DFT results

β-quartz GeO₂ by PBE+D3 => mean atomic volume 16.9 A^3/atom; vs measured: GeO2 (P42/mnm): volume = 9.22 Å³/atom (diffraction)
WMo2S6, sheet, +0.8% biaxial strain in its plane by GFN1-xTB (tight binding) => strain energy 1.425 meV per atom, avg. in-plane σ_2D (tension > 0) 0.912 N/m